* NbSnPtS6 [Cm], -1.6% biaxial strain in the (010) plane: vdW-DF-cx density of states within about 0.2 eV of the Fermi energy 0.422 states/eV per atom
* Li2ZnNb2O7 [I4/mmm]: DFT (PBE) lowest zone-centre optic mode frequency (negative when imaginary) -201.8 1/cm
* Co2Mn2N [P4/mmm, #123]: WC magnetic moment per atom 1.17 μ_B/atom
* CuO [P42/mmc, #131]: DFT (LDA) volume per atom 10.3 Å^3/atom [experiment: CuO (C2/c): volume 10.13 Å³/atom (diffraction)]